Calculations on Cr2PAs in Pmn21 with PET-OMat-S (machine-learned potential) yield a bulk modulus B of 106 GPa.

Calculations on a Pd-on-Rh substitution in Li4RhH4 in I4/m (site fraction 1/4) with r2SCAN (remark: doubtful: it includes the strain energy of another functional's geometry) yield a substitution energy of 0.47 eV.

Calculations on CsRbCl2 in P4/mmm with HSE06@PBE yield a computed lowest direct bandgap of 6.179 eV.

With optB88-vdW, we obtain for a Nb-on-Zr substitution in zirconium mononitride (ZrN) in P63/mmc (site fraction 1/18) an electronic DOS in a window of about ±0.4 eV centered on the Fermi energy of 0.288 states/eV per atom.

With LDA, we obtain for a free-standing 2D crystal of gamma-indium(II) selenide in R3m (1-layer) an electron affinity (EA) of 4.77 eV. As measured, InSe (layered, R3m) has an electron affinity of 4.45 eV (few layers).

With SevenNet-l3i5 (machine-learned potential), we obtain for a Mg-on-Al substitution in GaAlInP3 in P3m1 (site fraction 1/4) a substitution energy of 0.44 eV.

Calculations on a C-on-N substitution (site 6 of 6) in GaAlN2 in Pm (site fraction 1/12) with PBEsol yield a substitution energy of 3.76 eV.

Calculations on NbMoN2 in P-6m2 with PET-OMAD-S (machine-learned potential) yield a lowest q = 0 optical phonon frequency ν_opt (minus sign if imaginary) of 177.1 cm-1.

Calculations on a Ti-on-Al substitution in GaAlSb2 in R3m (site fraction 1/7) with HSEsol (remark: doubtful) yield a computed largest spacing between adjacent energy levels near the Fermi level of 0.529 eV.

Calculations on NaLiSrGeS4 in I-4 with r2SCAN yield a bulk modulus B of 40 GPa.

With PET-OMat-S (machine-learned potential), we obtain for a (11-20)-oriented Li3AgPCl surface in R3m (7.1-Å-thick slab) a surface energy per unit area of 0.24 J m-2.

Calculations on a neutral vanadium vacancy in MoVS4 in P-3m1 (48-atom simulation cell, with respect to the elemental phases) with r2SCAN+D3(BJ)-ATM (remark: doubtful: it includes the strain energy of another functional's geometry) yield an energy of formation of 5.96 eV.

Calculations on a neutral Zr vacancy in zirconium oxide (ZrO2) in Pca21 (simulation box of 24 atoms) with optB88-vdW (remark: doubtful: the moment doesn't fit the electron count, so bands are partly filled on this k-mesh) yield a M_tot per cell of 2.995 μ_B and a largest local spin magnetic moment μ_spin of 0.729 μ_B.

With PBEsol, we obtain for a neutral N vacancy (site 1 of 8) in SiGe5N8 in Pm (28-atom simulation cell, with respect to the elemental phases) (remark: doubtful: it includes the strain energy of another functional's geometry) an energy of formation of 3.69 eV.

Calculations on a (10-10)-oriented 2H-germanium carbide surface (slab thickness 16.9 Å, H-passivated) with revPBE+D3(BJ) yield a computed bandgap of 2.73 eV.

With WC, we obtain for a sheet of WSe2 an electron affinity (EA) of 3.54 eV.